Computed values

Within PBE, Ti3VSi2Ge2 [Pmmm] (+1.6% biaxial strain in the (001) plane, other dimensions held) is found to have an energy relative to the unstrained cell of 5.916 meV/atom and a mean in-plane stress, positive in tension of 3.850 GPa.
Within PBE, MgCd3Zn2S6 [P3m1] is found to have a lattice constant a of 4.036 Å, a lattice constant c of 19.95 Å, a density of 4.040 g/cm³, a mean distance to the nearest neighbour of 2.451 Å, a shortest distance from Mg to its first shell of neighbours of 2.458 Å and a longest distance from Mg to its first shell of neighbours of 2.464 Å.
TiAl [R-3m] was studied in MACE-MPA-0 (machine-learned potential), where its energy of formation equals -0.22 eV per atom. Experiment gives TiAl (P4/mmm) a formation enthalpy of -70.2 kJ/mol.
VHgPb3P4 [No. 215] was studied in PET-MAD-S 1.6 (machine-learned potential) (remark: doubtful: the cell is unstable against strain in DFT), where its bulk modulus equals 49 GPa.
Within LDA+U, WVSe2Te2 [P-6m2] (no spin) is found to have an energy relative to the ferromagnetic start of 257.4 meV per V atom.
Within PBE, MnSe [No. 26] (ε_[100] = -2%, uniaxial) is found to have a net moment of 0.00 μB per atom.
Li2AgPd [Fm-3m] was studied in PBE (remark: doubtful), where its mean Fermi velocity equals 9.415 10⁵ m/s.
TiTa2ZrSi4 [No. 25] was studied in PBE, where its longest distance from Zr to its first shell of neighbours equals 3.090 Å.
cubic perovskite HfSrO3 was studied in PET-OMat-S (machine-learned potential), where its bulk modulus equals 162 GPa.
Within PET-MAD-S 1.6 (machine-learned potential), NiSi [No. 59] (biaxially strained by +2.4% in the (100) plane) is found to have a lowest optical phonon at the zone centre (negative if imaginary) of 171.0 cm⁻¹.
BaSi [No. 63] was studied in PBEsol, where its lowest optical phonon at the zone centre (negative if imaginary) equals 75.43 cm⁻¹.
Within LDA, ZrSiO4 [No. 216] (biaxially strained by -1% in the (110) plane) (remark: without LO-TO splitting) is found to have a top optical phonon of 1071 cm⁻¹. Measurements on unstrained ZrSiO4 (zircon, tetragonal, I41/amd) find a highest zone-centre phonon of 1008 cm⁻¹ (Raman spectroscopy).
Within r2SCAN, IrFe2CrTi4 [No. 160] is found to have a net moment of 0.08 μB per atom.
Ge3Si3N8 [No. 166] was studied in PBE, where its hole mass (harmonic mean over directions) equals 0.851 m_e.
Within MACE-MPA-0+D3(BJ) (machine-learned potential), AlGaSb2 [No. 31] (remark: without LO-TO splitting) is found to have a top optical phonon of 302 cm⁻¹.
Within PET-OMAD-S (machine-learned potential), Zn6S3SeTe2 [No. 156] is found to have an elastic constant C44 of 21.61 GPa.
V3CB2 [No. 38] was studied in PBEsol, where its energy of formation equals -0.33 eV per atom.
Sr3PBi [No. 221] was studied in PBEsol+D3(BJ), where its bulk modulus equals 36 GPa.
Within PBE, Rh2Co4Ni [Imm2] (-1.6% biaxial strain in the (100) plane) is found to have a net moment of 1.11 μB per atom.
Pb2Cs2Cl3Br3 [No. 115] (P = 2 GPa) was studied in PBEsol, where its change in volume equals -7.088 %.
SiGe3 [No. 115] (biaxially strained by +3.6% in the (001) plane) was studied in Tersoff (force field), where its energy relative to the unstrained cell equals 25.45 meV/atom and its mean in-plane stress, positive in tension equals 4.915 GPa.
Within PBEsol, Ba2SnTiO6 [Amm2] (+1.5% uniaxial strain along [010]) is found to have an energy relative to the unstrained cell of 1.902 meV/atom and a uniaxial stress, positive in tension of 3.185 GPa.
Ruddlesden-Popper ZrSr2O4 [No. 139] was studied in HSE06@PBE, where its calculated band gap equals 5.12 eV.
TiHfPb2O6 [No. 123] was studied in PBE, where its energy of formation equals -2.35 eV per atom.
Within LDA, MoTaTi2Se8 [No. 25] (biaxially strained by -1.2% in the (010) plane) is found to have a density of states within about 0.4 eV of the Fermi level of 0.533 states/eV per atom, an energy relative to the unstrained cell of 3.707 meV/atom and a mean in-plane stress, positive in tension of -2.512 GPa.
Al2Hf5C3 [No. 166] (biaxially strained by +1.5% in the (0001) plane) was studied in PBE, where its calculated band gap equals 0.00 eV.
Within PBEsol, GaAl3N4 [No. 221] is found to have a volume of 8.6 Å³ per atom.
InGaAsSb [Pmm2] was studied in PBE, where its shear modulus (Hill average) equals 26.09 GPa and its Young's modulus (Hill average) equals 65.79 GPa.
Within PBE, L10 CuAu [No. 123] is found to have a volume of 15.0 Å³ per atom. Experiment gives it a volume of 14.39 Å³/atom (diffraction).
Within PBE+U, Mn2Ag2OF6 [No. 227] is found to have a lattice constant a of 10.69 Å.
Within mBJ, CrNaO2 [No. 12] (biaxially strained by +1.5% in the (001) plane) is found to have a net moment of 0.00 μB per atom.
ScYAl2O6 [P-3m1] was studied in HSE06, where its calculated band gap equals 5.49 eV.